ordered InP0.5As0.375Sb0.125 [P3m1] by DFT-PBEsol -> Hill-averaged shear modulus GH 26.38 GPa, E_VRH 68.73 GPa, elastic stiffness constant C11 95.30 GPa, elastic stiffness constant C12 43.68 GPa, elastic stiffness constant C13 32.65 GPa, elastic stiffness constant C33 113.8 GPa
Y2Rh6BC [Fm-3m] by DFT-PBEsol -> density of electronic states g(E) within roughly 0.2 eV on either side of the Fermi level 0.562 states/eV per atom, Hill-averaged shear modulus GH 89.24 GPa, E_VRH 234.6 GPa, elastic stiffness constant C11 371.0 GPa, elastic stiffness constant C12 130.8 GPa, elastic stiffness constant C44 73.03 GPa
InGaS3 [Cmc21], uniaxially strained by -3% along [100] by r2SCAN+D3(BJ) (remark: without LO-TO splitting) -> highest-frequency Γ mode without LO–TO splitting 395 1/cm
YAgAl [P-62m] by LAK -> ΔEf -0.34 eV atom⁻¹
SrTiN2 [R-3m], in the unit cell of SrHfN2 by DFT (r2SCAN) -> theoretical minimum direct band gap 0.998 eV [experimental value: unstrained SrTiN2 (P4/nmm): band gap = 1.63 eV (polycrystal, optical absorption edge)]
MgZn5Te2Se4 [Cm] by DFT-PBEsol (remark: doubtful) -> ⟨ε∞⟩ 7.499, static refractive index n(0) averaged over directions 2.738
LaPtGe3 [I4mm] by PET-OMat-S (machine-learned potential) -> elastic stiffness constant C44 33.70 GPa, Poisson's ratio (Hill) 0.321, longitudinal acoustic velocity (polycrystalline average) 3.974 km/s, polycrystalline shear wave velocity 2.042 km/s, elastic-constant Debye temperature TD 248.3 K
Mg3Zn4S7 [R3m] by DFT-PBEsol -> elastic stiffness constant C13 43.01 GPa, elastic stiffness constant C33 122.3 GPa, elastic stiffness constant C44 19.45 GPa, Poisson's ratio (Hill) 0.337, longitudinal acoustic velocity (polycrystalline average) 5.616 km/s, polycrystalline shear wave velocity 2.787 km/s